{"formula": "cubic aluminum antimonide", "case": "fixed GaSb cell", "expt.": "unstrained AlSb (F-43m): smallest direct gap 2.15 eV", "xc": "B3PW91", "calculated direct band gap [eV]": 2.485}
{"formula": "Pt2S2SeTe", "sg": "P3m1", "xc": "PBE+D3(BJ)", "DOS within ~0.4 eV of EF [states/eV per atom]": 0.562}
{"formula": "WTi2VO8", "sg": "C2/m", "case": "biaxially strained by +1% in the (010) plane", "xc": "PBE", "volume per atom [Å^3/atom]": 11}
{"formula": "Ag2TaNbO6", "sg": "R3", "case": "biaxially strained by -1% in the (0001) plane", "xc": "PBEsol", "calculated energy gap [eV]": 1.5}
{"formula": "ZrTiO4", "sg": "P21", "case": "-1.5% uniaxial strain along [010]", "xc": "LDA", "maximum distance from Zr to its first-shell neighbors [Å]": 2.200, "mean transverse normal strain [%]": 0.723}
{"formula": "4H-tin disulfide", "case": "biaxially strained by -1.6% in the (0001) plane", "expt.": "unstrained SnS2 (berndtite-4H, P63mc): a = 3.65, c = 11.8 Å; unstrained SnS2 (α): density 4.5 g/cm³", "xc": "PBE+D3(BJ)", "length of lattice vector a [Å]": 3.610, "c [Å]": 11.80, "D_calc [g/cm3]": 4.561, "mean nearest-neighbor separation [Å]": 2.567, "shortest center-to-vertex distance in the S coordination polyhedron [Å]": 2.567, "maximum distance from S to its first-shell neighbors [Å]": 2.568}
{"formula": "GeSi3O8", "sg": "C2", "case": "-2.4% biaxial strain in (100), no Poisson relaxation", "xc": "LDA", "calculated direct band gap [eV]": 4.668}
{"formula": "BaFCl", "sg": "F-43m", "case": "at 4 gigapascals", "expt.": "BaFCl (P4/nmm) at ambient pressure: volume 23.25 Å³/atom (diffraction)", "xc": "LDA", "volume per atom [Å^3/atom]": 24}
{"formula": "SnWSe4", "sg": "P2/m", "xc": "vdW-DF", "formation enthalpy [eV/atom]": -0.3}
{"formula": "GaAlN2", "sg": "P3m1", "case": "biaxially strained by -1.2% in the (0001) plane", "xc": "PBE", "effective mass of electrons [m0]": 0.24}
{"formula": "TaNbMo3", "sg": "R3m", "case": "+1.2% uniaxial strain along [1-100]", "xc": "PBE", "length of lattice vector a [Å]": 4.575, "c [Å]": 13.94, "D_calc [g/cm3]": 11.15, "mean nearest-neighbor separation [Å]": 2.745, "shortest center-to-vertex distance in the Ta coordination polyhedron [Å]": 2.770, "maximum distance from Ta to its first-shell neighbors [Å]": 3.219}
{"formula": "ScBa2TaO6", "sg": "P4/mmm", "case": "ordered P4/mmm structure with 67% unlike-atom pairs", "xc": "SevenNet-0 (machine-learned potential)", "polycrystalline transverse sound velocity [km s⁻¹]": 3.535, "elastic-constant Debye temperature TD [K]": 479.9}
{"formula": "MnBSbO5", "sg": "P3_121", "xc": "r2SCAN", "highest spin magnetic moment among all atomic sites [Bohr magnetons]": 4.580}
{"formula": "HgZnSe2", "sg": "P3m1", "case": "under +3% shear between [11-20] and [1-100]", "xc": "Stillinger-Weber (force field)", "remark": "without LO-TO splitting", "highest Γ-point phonon frequency [cm-1]": 318}
{"formula": "WAsO5", "sg": "Pnma", "xc": "PBE", "remark": "doubtful: it includes the strain energy of another functional's geometry", "formation enthalpy [eV/atom]": -1.6}
{"formula": "Cr3Nb2N5", "sg": "R-3m", "case": "at 3 gigapascals", "xc": "LDA", "net magnetic moment μ [μB per atom]": 0.5}